ScAlCO in #186; hybrid DFT (HSE06); calculated band gap 2.17 eV
BeRh2O4 in #62; hybrid DFT (HSE06); calculated band gap 2.85 eV
SrMg2O3 in Immm; hybrid DFT (HSE06); calculated band gap 4.98 eV
Ba3Pb2(BO3)3Cl in #20; DD-r2SCANH with spin-orbit coupling; calculated band gap 5.02 eV
LiAgGa2S4 in #82; hybrid DFT (HSE06); calculated band gap 3.20 eV
BeSnAsP in #24; G0W0 with spin-orbit coupling; calculated band gap 1.52 eV
Cd3BeS4 in #121; DFT (r2SCAN); calculated band gap 2.15 eV
Ca2Ga2O5 in #46; hybrid DFT (HSE06); calculated band gap 4.02 eV
InAl2N3 in #36; HSE06+D3; calculated band gap 3.71 eV
GdBi4O8 in #8; DFT (r2SCAN) (remark: without spin-orbit coupling); calculated band gap 0.00 eV
CuPtF6 in #2; hybrid DFT (HSE06); calculated band gap 3.14 eV
Ga2GeSe in I-42d; HSEsol; calculated band gap 1.23 eV
Ba3(BO3)2 in #167; hybrid DFT (HSE06); calculated band gap 6.02 eV
Cu3AsSe4 in Pmn21; hybrid DFT (HSE06); calculated band gap 0.15 eV [expt.: Cu3AsSe4 (I-42m): band gap = 0.88 eV (298 K)]
Mg3ZnTe4 in #121; hybrid DFT (HSE06); calculated band gap 2.92 eV
NaZn2GaSe4 in #121; DFT (r2SCAN); calculated band gap 1.86 eV
BaCo3(P2O7)2 in #14; r2SCAN+U; calculated band gap 3.63 eV
Mg2GaSbO6 in #146; HSEsol; calculated band gap 5.25 eV
PbSnO4 in #82; DD-r2SCANH with spin-orbit coupling; calculated band gap 3.83 eV
Mg6Ge2Si in Immm; DFT (r2SCAN); calculated band gap 0.43 eV
Ca2GeO4 in #62; DFT (r2SCAN); calculated band gap 4.29 eV
Ge3SiTe4 in R3m; hybrid DFT (HSE06); calculated band gap 0.43 eV
TiTa2O6 in #2, spin-paired calculation; DFT (r2SCAN); calculated band gap 0.00 eV
BaMg2P2 in #164; hybrid DFT (HSE06); calculated band gap 1.78 eV
SrCuScS3 in #63; DFT (r2SCAN); calculated band gap 1.16 eV [expt.: band gap = 2.24 eV (powder, diffuse reflectance)]
CaAl2O4 in #14; HSEsol; calculated band gap 6.25 eV
Sr3P2 in I-42d; hybrid DFT (HSE06); calculated band gap 0.62 eV
KLaNb2O7 in #38; DD-RSH-CAM with spin-orbit coupling; calculated band gap 4.45 eV
UWO5 in #17; hybrid DFT (HSE06); calculated band gap 0.32 eV
AgGaTeSe in Cc; hybrid DFT (HSE06); calculated band gap 1.29 eV
Y3GaS6 in #36; hybrid DFT (HSE06); calculated band gap 3.06 eV [expt.: band gap = 2.88 eV (powder, optical absorption edge)]
PbBAsO5 in P31; hybrid DFT (HSE06); calculated band gap 5.34 eV